Calculated properties

[hybrid DFT (HSE06)] cesium thallium chloride (Cs2TlCl3) (#71): bulk modulus B_0 = 14 GPa
[hybrid DFT (HSE06)] LaRu2Si2N (I4/mmm): bulk modulus B_0 = 189 GPa
[SevenNet-0 (machine-learned potential)] calcium orthosilicate (#55): bulk modulus B_0 = 127 GPa; vs experimental value: Ca2SiO4 (P21/c): bulk modulus = 103 GPa (powder)
[DFT (r2SCAN)] palladium cobalt indium antimonide (PdCo2InSb) (#156): bulk modulus B_0 = 141 GPa
[PET-OMat-S (machine-learned potential)] NaSrSCl (#160): bulk modulus B_0 = 25 GPa
[MACE-MPA-0 (machine-learned potential)] Mg2HfGe3O10 (#8): bulk modulus B_0 = 146 GPa
[GFN1-xTB (tight binding)] W2Mo2S7Se (P3m1) (remark: doubtful: it relaxed to a cell whose proportions differ from the given one's by over 8%): bulk modulus B_0 = 58 GPa
[MACE-MPA-0 (machine-learned potential)] strontium silver antimonide (SrAgSb) (#187): bulk modulus B_0 = 37 GPa